Calculated properties

SnPd2Pa in Fm-3m; r²SCAN; largest atomic moment: 0.60 μB; magnetisation: 0.11 T; size of the spin polarisation at Fermi level: 12 %; lead of parallel spins over the best other order: 16 meV per magnetic atom
Sc2MnO4 in Fd-3m; HSE06; largest atomic moment: 4.14 μB; magnetisation: 0.00 T; lead of parallel spins over the best other order: -6 meV per magnetic atom
Bi2WTi4 in I4/mcm; r²SCAN (remark: the magnetic order is undecided); largest atomic moment: 0.21 μB; magnetisation: 0.00 T; size of the spin polarisation at Fermi level: 0.00 %; lead of parallel spins over the best other order: -2 meV per magnetic atom
Hf2Be3 in Cmcm; r²SCAN (remark: the magnetic order is undecided); largest atomic moment: 0.16 μB; magnetisation: 0.07 T; size of the spin polarisation at Fermi level: 8 %; lead of parallel spins over the best other order: 0.0 meV per magnetic atom
scheelite-type CrYO4; r2SCAN+U (remark: the magnetic order is undecided); largest atomic moment: 0.80 μB; magnetisation: 0.00 T; lead of parallel spins over the best other order: 0.0 meV per magnetic atom
Mn2CoRhAs2 in Pm; r²SCAN; largest atomic moment: 3.91 μB; magnetisation: 0.92 T; size of the spin polarisation at Fermi level: 17 %; lead of parallel spins over the best other order: 8 meV per magnetic atom
Cd4MnS5 in R3m; r²SCAN; largest atomic moment: 4.22 μB; magnetisation: 0.00 T; lead of parallel spins over the best other order: -67 meV per magnetic atom
GaCo4Mn2Ge in R-3m; r²SCAN; largest atomic moment: 3.05 μB; magnetisation: 1.18 T; size of the spin polarisation at Fermi level: 56 %; lead of parallel spins over the best other order: 89 meV per magnetic atom
rosiaite-type MnSb2O6; r2SCAN+U; largest atomic moment: 4.37 μB; magnetisation: 0.00 T; lead of parallel spins over the best other order: -4 meV per magnetic atom; vs experimental value: saturation moment per atom = 0.5444 μB (powder, in a saturating field, 2.4 K, pulsed-field magnetisation up to 25 T); MnSb2O6 (trigonal chiral P321): ordered moment = 4.6 μB (for Mn, 2.6 K, neutron powder diffraction)
Be2Fe3Nb3B in P-62m; r²SCAN; largest atomic moment: 1.74 μB; magnetisation: 0.00 T; size of the spin polarisation at Fermi level: 0.00 %; lead of parallel spins over the best other order: -177 meV per magnetic atom
NiAsO3 in P2_1/c; r2SCAN+U; largest atomic moment: 1.70 μB; magnetisation: 0.00 T; lead of parallel spins over the best other order: -6 meV per magnetic atom
spinel Fe2CoO4; HSE06; largest atomic moment: 4.04 μB; magnetisation: 1.09 T; lead of parallel spins over the best other order: -90 meV per magnetic atom; vs experimental value: saturation magnetisation = 0.53 T (spinel, 298 K)
MgMo2O4 in I-4m2; r²SCAN; largest atomic moment: 0.86 μB; magnetisation: 0.00 T
MnIrSi in Pnma; r²SCAN; largest atomic moment: 3.86 μB; magnetisation: 0.00 T; size of the spin polarisation at Fermi level: 0.00 %; lead of parallel spins over the best other order: -25 meV per magnetic atom; vs experimental value: ordered moment = 3.8 μB (for Mn, non-collinear cycloidal magnetic structure, neutron scattering)
Fe3Ge2Si in P6/mmm; r²SCAN; largest atomic moment: 2.16 μB; magnetisation: 0.00 T; size of the spin polarisation at Fermi level: 0.00 %; lead of parallel spins over the best other order: -14 meV per magnetic atom
InZn2Ti2 in I4/mmm; r²SCAN; largest atomic moment: 0.90 μB; magnetisation: 0.00 T; size of the spin polarisation at Fermi level: 0.00 %; lead of parallel spins over the best other order: -10 meV per magnetic atom
CdCrO(PO4) in C2/c; HSE06; largest atomic moment: 2.35 μB; magnetisation: 0.00 T; lead of parallel spins over the best other order: -26 meV per magnetic atom
L10 PdFe; r²SCAN; largest atomic moment: 3.26 μB; magnetisation: 1.49 T; size of the spin polarisation at Fermi level: 58.9 %; lead of parallel spins over the best other order: 88 meV per magnetic atom; vs experimental value: ordered moment = 3.01 μB (for Fe, extrapolated from room temperature to 0 K, by neutron diffraction); PdFe (L1_0, P4/mmm): saturation magnetisation = 1.382 T (298 K)
Ni3CuO6 in P-1; r²SCAN (remark: the magnetic order is undecided); largest atomic moment: 0.79 μB; magnetisation: 0.11 T; size of the spin polarisation at Fermi level: 100 %
AgCoHf4 in F-43m; r²SCAN (remark: the magnetic order is undecided); largest atomic moment: 0.08 μB; magnetisation: 0.02 T; size of the spin polarisation at Fermi level: 24 %; lead of parallel spins over the best other order: 1 meV per magnetic atom
YbCrO3 in Pnma; HSE06; largest atomic moment: 2.41 μB; magnetisation: 0.00 T; lead of parallel spins over the best other order: -15 meV per magnetic atom; vs experimental value: ordered moment = 2.8 μB (orthorhombic perovskite, for Cr, neutron diffraction)
double perovskite OsSm2LiO6; r²SCAN (remark: 4f moments left out); largest atomic moment: 1.35 μB; magnetisation: 0.00 T; lead of parallel spins over the best other order: -18 meV per magnetic atom
PdFeSr2O6 in R-3; r²SCAN; largest atomic moment: 3.00 μB; magnetisation: 0.00 T; size of the spin polarisation at Fermi level: 0.00 %; lead of parallel spins over the best other order: -18 meV per magnetic atom
Fe7Ca2O11 in C2/m; r2SCAN+U; largest atomic moment: 3.88 μB; magnetisation: 0.00 T; lead of parallel spins over the best other order: -89 meV per magnetic atom